{"compound": "orthorhombic perovskite lanthanum scandium oxide", "system": "(001) surface plane, t_film = 8.5 Å", "method": "PBEsol", "E_surf [J/m²]": 1.22}
{"compound": "tetragonal zirconium(IV) oxide", "system": "neutral point defect Zr_i, Zr-rich case, periodic cell with 24 atoms", "method": "PET-OMat-S+D3(BJ) (machine-learned potential)", "E_f [eV]": 3.18}
{"compound": "PdPtTe2", "space_group": "R3m", "method": "PBE", "theoretical energy band gap [eV]": 0.00}
{"compound": "delafossite copper indium oxide", "space_group": "R-3m", "system": "point defect Hg_In, site fraction 1/7", "method": "PBE+D3", "remark": "doubtful: it includes the strain energy of another functional's geometry", "energy of substitution [eV]": 3.14}
{"compound": "MoPt2-type VNi2", "system": "(010) surface plane, t_film = 5.3 Å", "method": "r²SCAN", "remark": "doubtful: it includes the strain energy of another functional's geometry", "E_surf [J/m²]": 3.20}
{"compound": "CdZnP2S6", "space_group": "C2", "method": "PBE+D3(BJ)", "lattice parameter along the a axis [Å]": 6.057, "unit cell dimension b [Å]": 10.49, "c-axis lattice parameter [Å]": 6.724, "theoretical density [g/cc]": 3.514, "mean nearest-neighbour distance [Å]": 2.159, "lattice parameter β (conventional cell) [°]": 107.2}
{"compound": "NbGe2 (niobium digermanide)", "space_group": "I4/mmm", "system": "(001) surface plane, t_film = 12.7 Å", "method": "PBE", "work function [eV]": 4.11}
{"compound": "VTiCN", "space_group": "R3m", "system": "(11-20) surface plane, t_film = 8.8 Å", "method": "LDA", "remark": "doubtful: it includes the strain energy of another functional's geometry", "E_surf [J/m²]": 3.26}
{"compound": "Ga4AlP2As3", "space_group": "R3m", "system": "(11-20) surface plane, t_film = 7.9 Å", "method": "PBEsol", "theoretical energy band gap [eV]": 1.00}
{"compound": "CdPb", "space_group": "R-3m", "system": "(11-20) surface plane, t_film = 8.5 Å", "method": "LDA", "density of states within about 0.2 eV of the Fermi energy [states/eV per atom]": 0.545}
{"compound": "monoclinic gallium sesquioxide", "system": "(100) surface plane, t_film = 11.9 Å", "method": "LDA", "remark": "doubtful: it includes the strain energy of another functional's geometry", "E_surf [J/m²]": 0.80}
{"compound": "Zr2VC3", "space_group": "Immm", "method": "PBEsol", "theoretical density [g/cc]": 6.525, "mean nearest-neighbour distance [Å]": 2.209, "lattice parameter along the a axis [Å]": 3.181, "unit cell dimension b [Å]": 4.528, "c-axis lattice parameter [Å]": 9.523, "average bond length from Zr to its 6 closest atoms [Å]": 2.281}
{"compound": "PbSn4Se5", "space_group": "I4/mmm", "method": "PBE", "ΔHf [eV/atom]": -0.46}
{"compound": "cubic perovskite potassium trifluoromagnesate", "space_group": "Pm-3m", "system": "point defect Cu_Mg, site fraction 1/7", "method": "PBE", "lattice parameter along the a axis [Å]": 4.058, "⟨d⟩ from the doped site to its 6 NNs [Å]": 2.059, "relative variation of the volume per atom [%]": 0.584}
{"compound": "ordered NiGe0.5Si0.5", "space_group": "P2_1", "system": "(001) surface plane, t_film = 13.7 Å", "method": "PET-OMat-S (machine-learned potential)", "E_surf [J/m²]": 0.68}
{"compound": "ordered Ta0.6Nb0.4C", "space_group": "R-3m", "method": "PET-OMAD-S (machine-learned potential)", "single-crystal elastic constant C44 [GPa]": 191.2, "isotropic Poisson ratio (VRH)": 0.284}
{"compound": "SrAgNiAs2", "space_group": "I-4m2", "method": "PET-OMat-S (machine-learned potential)", "bulk modulus [GPa]": 69}
{"compound": "InGa4As5", "space_group": "I-4", "system": "(100) surface, 9.1 Å film", "experimental value": "Ga0.8In0.2As (alloy, F-43m): band gap 1.13 eV (film, 300 K, direct; epitaxial single crystal on (100) GaAs, n = 1e17-1e18 cm-3, electroreflectance)", "method": "HSE06", "theoretical energy band gap [eV]": 1.35}
{"compound": "In3Al3P3Sb2As", "space_group": "P31m", "system": "(10-10) surface plane, t_film = 6.3 Å", "method": "PBE", "E_surf [J/m²]": 0.38}
{"compound": "InGa2N3", "space_group": "Cmc2_1", "system": "(100) surface plane, t_film = 9.9 Å", "method": "HSE06@PBE", "E_vac − E_VBM [eV]": 6.84}
{"compound": "GeS2 (germanium disulphide)", "space_group": "P4_2/nmc", "system": "nanosheet, layer number N = 1", "method": "LDA", "energy of cleavage [J/m²]": 0.27}
{"compound": "La3Al2GaO9", "space_group": "P-3m1", "system": "neutral point defect V_Al, periodic cell with 45 atoms", "method": "PW91", "remark": "doubtful: the moment doesn't fit the electron count, so bands are partly filled on this k-mesh", "total magnetization of the cell [μ_B]": 1.896, "maximum spin magnetic moment on a single atom [μ_B]": 0.284}
{"compound": "MgCu2", "space_group": "I4_1/amd", "experimental value": "MgCu2 (Fd-3m): volume 14.42 Å³/atom (diffraction)", "method": "r²SCAN", "cell volume per atom [Å3/atom]": 14.0}
{"compound": "GaSe (gallium monoselenide)", "system": "nanosheet", "method": "PBE0@PBE", "theoretical energy band gap [eV]": 3.65}